Simulation summary

rock-salt lutetium monosulfide | DFT (PBEsol) | D(E) averaged from about 0.2 eV below to about 0.2 eV above E_F: 0.404 states/eV per atom | average Fermi velocity: 9.639 10⁵ m/s | direction-averaged Drude plasma frequency: 7.408 eV | product of resistivity and electron mean free path, averaged over directions: 9.172 10⁻¹⁶ Ω m²
NaLi7Se4 (P-43m) | DFT (PBEsol) | hole conductivity effective mass (directional harmonic mean): 0.614 m_e | G_Hill: 22.22 GPa | Young's modulus (Voigt–Reuss–Hill average): 54.61 GPa | ω_max(Γ) of the simulation cell: 431.6 1/cm | mixing enthalpy with respect to Fm-3m Li2Se and Fm-3m Na2Se: 25.54 meV/atom | ν_H: 0.229
elemental bismuth (P63/mmc) | DFT (PBE) | mean atomic volume: 31.6 Å^3/atom; vs measured: Bi (R-3m): volume = 34.99 Å³/atom (4 K, diffraction)
Lu2InN3 (P-3m1) | DFT (PBEsol) | calculated band gap E_g: 1.06 eV
Mg3N (P6322) | DFT (PBEsol) | mean atomic volume: 16.1 Å^3/atom
Al3Cu (Pm-3m) | EAM (force field) | mean atomic volume: 13.7 Å^3/atom
TaTiAl6 (Cmmm) | PET-OMAD-S (machine-learned potential) | G_Hill: 88.02 GPa | Young's modulus (Voigt–Reuss–Hill average): 209.7 GPa | ω_max(Γ) of the simulation cell: 370.7 1/cm | mixing enthalpy with respect to I4/mmm TiAl3 and I4/mmm TaAl3: -5.207 meV/atom | ν_H: 0.191 | longitudinal wave velocity of the polycrystalline aggregate: 6.654 km/s
B3 aluminum monophosphide | DFT-LDA | mean atomic volume: 20.0 Å^3/atom
dilithium cyanamide (I4/mmm) | DFT (PBEsol) | hole conductivity effective mass (directional harmonic mean): 1.108 m_e | G_Hill: 15.33 GPa | Young's modulus (Voigt–Reuss–Hill average): 41.85 GPa | c11: 63.27 GPa | c12: 31.57 GPa
C15 ZrMo2 (Fd-3m) | vdW-DF-C09 | D(E) averaged from about 0.2 eV below to about 0.2 eV above E_F: 0.551 states/eV per atom
AuIn2 (Fm-3m), +1.6% biaxial strain in the (001) plane, other dimensions held | PBE+D3(BJ) | D(E) averaged from about 0.2 eV below to about 0.2 eV above E_F: 0.350 states/eV per atom | average Fermi velocity: 11.41 10⁵ m/s
Ta3HfC4 (Pm-3m), on the lattice of Ta3TiC4 | DFT (PBE) (remark: doubtful) | D(E) averaged from about 0.2 eV below to about 0.2 eV above E_F: 0.274 states/eV per atom
Ga2InAs2Sb (I-4m2) | DFT (r2SCAN) | enthalpy of formation: -0.33 eV/atom
ReC2 (P63/mmc) | vdW-DF-C09 (remark: doubtful: it includes the strain energy of another functional's geometry) | enthalpy of formation: 1.28 eV/atom
TiWRuIr (P4mm) | DFT (r2SCAN) | mean atomic volume: 15.0 Å^3/atom
Ca3GeP (Pm-3m) | PET-OMat-S (machine-learned potential) | bulk modulus B: 36 GPa